Computed values

According to r2SCAN+rVV10, Ba2SbNbO6 (space group Pmm2) (remark: doubtful: it includes the strain energy of another functional's geometry) has a ΔH_f of -2.67 eV/atom.
According to rVV10, ordered Si2.5Ge0.5C2 (space group P3m1) has a unit-cell parameter a of 3.080 Å, a c-axis lattice parameter of 16.15 Å, a ρ of 3.267 g/cm³ and a mean nearest-neighbor separation of 1.957 Å.
According to r²SCAN, ordered Sn0.25Ge0.75S (space group C2/m) has a ρ of 4.569 g/cm³, a mean nearest-neighbor separation of 2.595 Å, a unit-cell parameter a of 12.87 Å, a unit cell dimension b of 3.878 Å, a c-axis lattice parameter of 6.888 Å and a ∠(a, c) of the conventional cell of 100.6 °.
According to MS2, B2 CoAl (pressure: 3 GPa) has a volume per atom of 11.1 Å³/atom.
At the LDA level, hcp Cu (+1% (11-20) biaxial strain) shows a volume per atom of 11.2 Å³/atom. In the lab, unstrained Cu (Fm-3m) shows a volume of 11.81 Å³/atom (diffraction).
At the GGA-PBE level, InGaMgO4 (space group R3m) (+2.4% shear strain between [1-100] and [0001]) shows an E_strained − E_unstrained of 1.215 meV/atom and a stress in shear of 1.581 GPa.
According to GGA-PBE, Ag3Cu3SnSb (space group Pmm2) (pressure: 16 GPa) has a N(E) within ~0.2 eV of E_F of 0.210 states/eV per atom.
According to r²SCAN, cubic PbTiO3 (space group Pm-3m) has a volume per atom of 12.2 Å³/atom. Measurements on PbTiO3 (P4mm) find a volume of 12.63 Å³/atom (diffraction).